| Formula | Space group | System | Method | Remark | Atomic volume [Å³/atom] | experiment |
|---|---|---|---|---|---|---|
| Ti₂TaV₃C₄ | #164 | at a pressure of 16 GPa | hybrid DFT (HSE06) | - | 10.7 | - |
| CsKMgPb | Ama2 | - | PET-OMAD-S (machine-learned potential) | - | 43.1 | - |
| ordered Ga₀.₅In₀.₅P₀.₅As₀.₅ | #25 | - | DFT (r2SCAN) | - | 24.2 | - |
| BeCdZnSe₃ | #44 | ε_[010] = -1.2%, uniaxial | DFT-PBEsol | - | 22.0 | - |
| MgCuAgZn₆ | #8 | -0.75% equibiaxial strain in (010) | SevenNet-l3i5 (machine-learned potential) | - | 15.3 | - |
| lanthanum vanadate | #88 | - | WC | - | 13.2 | LaVO4 (P21/c): volume 13.90 Å³/atom (293 K, diffraction) |
| Ta₄AuC₂As | #187 | +1.6% equibiaxial strain in (0001) | DFT (r2SCAN) | - | 14.8 | - |
| Au3In2 | P-3m1 | - | hybrid DFT (HSE06) | - | 21.2 | - |
| Hf2MoSe6 | C2/m | - | r2SCAN+rVV10 | - | 24.6 | - |
| Ca₆Tl₂O | #225 | - | r2SCAN+D3(BJ)-ATM | - | 26.7 | - |
| SnGeSSe3 | P21/m | - | HSE06+D3 | - | 24.3 | - |
| Fe₂CoNi | #123 | -1.5% equibiaxial strain in (110) | EAM (force field) | doubtful: it relaxed to a cell whose proportions differ from the given one's by over 8% | 11.2 | - |